Calculations on tetragonal V-Mo compound V3Mo5 [P4/mmm, no. 123] (-0.5% (001) biaxial strain) with r2SCAN yield a volume of 15 Å³ per atom.
With PET-MAD-S 1.6 (machine-learned potential), we obtain for Al3AsSb2 [P3m1] (-2.4% biaxial strain in the (0001) plane) a volume of 26 Å³ per atom.
With PBEsol, we obtain for MgCu2SiS4 [I-42m] a volume of 18 Å³ per atom. Measurements on MgCu2SiS4 (Pmn21) find a volume of 18.83 Å³/atom (293 K, diffraction).
Calculations on orthorhombic BaAg2SnTe4 (barium silver tin telluride) [I222, no. 23] with optB88-vdW yield a volume of 35 Å³ per atom.